{"formula": "rhombohedral ZnHfO3", "sg": "R3c", "case": "-0.75% uniaxial strain along [1-100]", "xc": "GLLB-SC", "theoretical direct band gap [eV]": 6.102}
{"formula": "trigonal HfSn2S2Se4", "sg": "P3m1", "xc": "SCAN+rVV10", "theoretical E_gap [eV]": 0.86}
{"formula": "magnetite (Fe3O4)", "sg": "Fd-3m", "case": "at 15 GPa", "xc": "r2SCAN", "remark": "without LO-TO splitting", "highest phonon wavenumber at q = 0 (without LO–TO splitting) [cm^-1]": 694, "experiment": "Fe3O4 (cubic spinel (above Verwey transition), Fd-3m) at ambient pressure: highest zone-centre phonon 670 cm⁻¹ (single crystal, 150 K, polarized Raman scattering)"}
{"formula": "monoclinic AgSbS", "sg": "C2/m", "case": "at 3 GPa", "xc": "r2SCAN", "minimum optical phonon frequency ω_min at the Γ point (imaginary modes negative) [cm^-1]": 31.95}
{"formula": "triclinic TeICl", "sg": "P1", "xc": "evGW0@r2SCAN", "theoretical direct band gap [eV]": 1.899}
{"formula": "SrLa", "sg": "P-6m2", "case": "on the lattice of CaLa", "xc": "rSCAN", "electronic DOS in a window of about ±0.2 eV centered on the Fermi energy [states/eV per atom]": 1.546, "mean Fermi speed [10⁵ m/s]": 2.520}
{"formula": "rhombohedral Pt3Cu2", "sg": "R-3m", "case": "at 12 GPa", "xc": "PET-OMat-S (machine-learned potential)", "remark": "without LO-TO splitting", "highest phonon wavenumber at q = 0 (without LO–TO splitting) [cm^-1]": 267}
{"formula": "trigonal Ba3P2O2Se6", "sg": "P-3m1", "case": "+1.5% biaxial strain in the (0001) plane", "xc": "r2SCAN", "unit-cell parameter a [Å]": 7.385, "unit-cell parameter c [Å]": 7.927, "mass density [g/cm^3]": 4.345, "average nearest-neighbor distance [Å]": 2.137, "shortest center-to-vertex distance in the O coordination polyhedron [Å]": 1.514, "maximum first-shell O–neighbour separation r_max [Å]": 1.514}
{"formula": "monoclinic Cu2Al2SSe3", "sg": "C2", "xc": "r2SCAN", "reciprocal of the direction-averaged inverse hole effective mass [m0]": 0.546}
{"formula": "trigonal ordered Cd0.5Zn0.5Te", "sg": "P3m1", "xc": "optPBE-vdW", "formation energy [eV atom⁻¹]": -0.43}
{"formula": "tetragonal Fe3GaAl2", "sg": "P4/mmm", "xc": "PET-OMat-S (machine-learned potential)", "modulus of rigidity (Hill average) [GPa]": 71.32, "Hill Young's modulus EH [GPa]": 187.2, "elastic stiffness c11 [GPa]": 209.3, "elastic stiffness c12 [GPa]": 143.7, "elastic stiffness c13 [GPa]": 145.2, "elastic stiffness c33 [GPa]": 210.8}
{"formula": "orthorhombic AtCl3", "sg": "Cmc2_1", "xc": "HSE06+D3", "remark": "doubtful: it relaxed to a cell whose proportions differ from the given one's by over 8%; without LO-TO splitting", "highest phonon wavenumber at q = 0 (without LO–TO splitting) [cm^-1]": 334}
{"formula": "tetragonal ordered W0.375Mo0.625", "sg": "P-4m2", "xc": "r2SCAN", "remark": "doubtful: the average over energy may be far from the value at the Fermi level itself, and can even change the other way", "electronic DOS in a window of about ±0.2 eV centered on the Fermi energy [states/eV per atom]": 0.500}
{"formula": "LiScTe2", "sg": "R-3m", "xc": "PET-MAD-S 1.6 (machine-learned potential)", "formation energy [eV atom⁻¹]": -1.39}
{"formula": "HfZrRu2Sn2", "sg": "P-4m2", "xc": "HSE06", "electronic DOS in a window of about ±0.2 eV centered on the Fermi energy [states/eV per atom]": 1.262}
{"formula": "monoclinic Cd2Zr3O8", "sg": "C2/m", "case": "-2.4% uniaxial strain along [001]", "xc": "HSE06+BSE", "refractive index n at 589 nm with electron-hole interaction": 2.178}
{"formula": "trigonal B2NP", "sg": "P3m1", "case": "+3% biaxial strain in the (11-20) plane, other dimensions held", "xc": "mBJ", "theoretical E_gap [eV]": 1.35}
{"formula": "cubic MnAl", "sg": "Pm-3m", "case": "-0.8% biaxial strain in the (110) plane", "xc": "PBEsol", "remark": "doubtful", "strain energy Es [meV/atom]": 1.576}
{"formula": "rhombohedral GeBiTe3", "sg": "R-3", "case": "+3% uniaxial strain along [1-100]", "xc": "HSE06+D3(BJ)", "minimum optical phonon frequency ω_min at the Γ point (imaginary modes negative) [cm^-1]": 32.22}
{"formula": "trigonal MoCl6", "sg": "P-31m", "case": "at 0.5 GPa", "xc": "HSE06+D3", "unit-cell parameter a [Å]": 6.089, "unit-cell parameter c [Å]": 5.586, "mass density [g/cm^3]": 2.858, "average nearest-neighbor distance [Å]": 2.274, "shortest center-to-vertex distance in the Mo coordination polyhedron [Å]": 2.274, "maximum first-shell Mo–neighbour separation r_max [Å]": 2.274}
{"formula": "orthorhombic Ga2S3", "sg": "Imm2", "xc": "r2SCAN", "cell volume per atom [A^3/atom]": 21.9, "experiment": "Ga2S3 (Cc): volume 21.34 Å³/atom (294 K, diffraction)"}
{"formula": "hexagonal RbLaO2", "sg": "P6_3/mmc", "xc": "PBEsol", "remark": "doubtful", "conduction-band effective mass [m0]": 0.78}
{"formula": "cubic ScZn2", "sg": "Fd-3m", "xc": "BEEF-vdW", "cell volume per atom [A^3/atom]": 17.3}
{"formula": "SnSi2Ge3", "sg": "I-4m2", "case": "-2% uniaxial strain along [001]", "xc": "HSE06", "theoretical direct band gap [eV]": 0.710}
{"formula": "anatase TiO2", "sg": "I4_1/amd", "case": "-2% biaxial strain in the (100) plane", "xc": "PET-MAD-S 1.6 (machine-learned potential)", "strain energy Es [meV/atom]": 9.026, "mean in-plane stress (negative in compression) [GPa]": -6.674}
{"formula": "rhombohedral AuAlS2", "sg": "R-3m", "xc": "rev-vdW-DF2", "formation energy [eV atom⁻¹]": -0.83}
{"formula": "tetragonal Sr2AgMg", "sg": "P4/mmm", "xc": "PBEsol", "elastic stiffness c33 [GPa]": 31.50, "elastic stiffness c44 [GPa]": 18.84, "Drude ħω_p (rms average over x, y and z) [eV]": 4.549, "bare in-plane plasma frequency ωp,ab [eV]": 4.727, "orientationally averaged ρλ figure of merit [10⁻¹⁶ Ω m²]": 14.19, "ρλ perpendicular to the c-axis [10⁻¹⁶ Ω m²]": 13.39}
{"formula": "SrCu2Te2", "sg": "I4/mmm", "xc": "PET-MAD-S 1.6+D3(BJ) (machine-learned potential)", "formation energy [eV atom⁻¹]": -0.75}
{"formula": "Ca6SnO8", "sg": "Fm-3m", "case": "at 1.5 GPa", "xc": "PET-OMat-S+D3(BJ) (machine-learned potential)", "cell volume per atom [A^3/atom]": 14.2}
{"formula": "tetragonal In4PBi2Sb", "sg": "P-4m2", "xc": "r2SCAN+D4", "formation energy [eV atom⁻¹]": -0.12}
{"formula": "Hf3NbCN3", "sg": "P4/mmm", "xc": "HSE06", "formation energy [eV atom⁻¹]": -1.50}
{"formula": "trigonal LaMnSbO6", "sg": "P312", "case": "-3% biaxial strain in the (10-10) plane", "xc": "r2SCAN", "magnetic moment [μB per atom]": 0.33}